Computed values

## TiMgNa2S4 [#82]
r²SCAN+rVV10 results
volume per atom: 24.6 Å3/atom

## GaAcBa3Si7 [#187]
DFT (r2SCAN) results
volume per atom: 25.0 Å3/atom

## ThTe3 [#11]
r²SCAN+rVV10 results
volume per atom: 35.7 Å3/atom

## TiPN3 [Pc]
DFT (r2SCAN) results
volume per atom: 13.0 Å3/atom

## CsLiPbS2 [I-4m2]
DFT (r2SCAN) results
volume per atom: 31.4 Å3/atom

## PtCs2Cl4F [#123]
r²SCAN+rVV10 results
volume per atom: 30.4 Å3/atom

## tetragonal ZrOS
hybrid DFT (HSE06) results
volume per atom: 13.6 Å3/atom
measured: ZrOS (P213): volume = 15.40 Å³/atom (diffraction)

## Ir2PaP2 [#164]
DFT (r2SCAN) results
volume per atom: 17.3 Å3/atom

## AuPt2La4 [#43]
DFT (r2SCAN) results
volume per atom: 28.2 Å3/atom

## TaPtSi [Pnma]
DFT (r2SCAN) results
volume per atom: 15.1 Å3/atom

## Y5C2I8 [#12]
r²SCAN+rVV10 results
volume per atom: 31.7 Å3/atom

## TiO(SeO4) [P21/c]
r²SCAN+rVV10 results
volume per atom: 12.8 Å3/atom

## Sn6Ba3As4S15 [#160]
r²SCAN+rVV10 results
volume per atom: 26.3 Å3/atom

## ReAl2N4 [#227]
DFT (r2SCAN) results
volume per atom: 10.0 Å3/atom

## Mo2SbS2 [#11]
r²SCAN+rVV10 results
volume per atom: 18.9 Å3/atom
measured: volume = 18.68 Å³/atom (diffraction)

## IrOF4 [I4/m]
r²SCAN+D4 results
volume per atom: 12.8 Å3/atom

## LaNb2Si2C [P4/mmm]
r²SCAN+rVV10 results
volume per atom: 17.7 Å3/atom

## Na2HgPb [Fm-3m]
r²SCAN+rVV10 results
volume per atom: 25.0 Å3/atom

## GaScCs2Br6 [#225]
r²SCAN+rVV10 results
volume per atom: 34.8 Å3/atom

## GaK3P2 [#72]
DFT (r2SCAN) results
volume per atom: 29.2 Å3/atom

## Na3F5 [#164]
DFT (r2SCAN) results
volume per atom: 13.2 Å3/atom

## Tl2LuPtTe4 [R-3m]
rev-vdW-DF2 results
volume per atom: 30.3 Å3/atom

## InMgPS [#31]
hybrid DFT (HSE06) results
volume per atom: 24.3 Å3/atom

## VCu3Se4 [#31]
DFT (r2SCAN) results
volume per atom: 21.3 Å3/atom

## Hf2SeBr5 [Amm2]
r²SCAN+rVV10 results
volume per atom: 30.3 Å3/atom

## CsICl2 [#166]
rev-vdW-DF2 results
volume per atom: 34.7 Å3/atom
measured: volume = 35.27 Å³/atom (diffraction)

## TiZrGe2 [#63]
DFT (r2SCAN) results
volume per atom: 18.4 Å3/atom

## Cd2CaAs2 [#164]
hybrid DFT (HSE06) results
volume per atom: 24.4 Å3/atom
measured: volume = 23.99 Å³/atom (diffraction)

## HfHCl [#166]
r²SCAN+rVV10 results
volume per atom: 15.1 Å3/atom

## Y2Po3O9 [#5]
DFT (r2SCAN) results
volume per atom: 14.7 Å3/atom

## RaNH [I4mm]
DFT (r2SCAN) results
volume per atom: 19.2 Å3/atom

## MgGa2I4 [C2/m]
r²SCAN+rVV10 results
volume per atom: 33.5 Å3/atom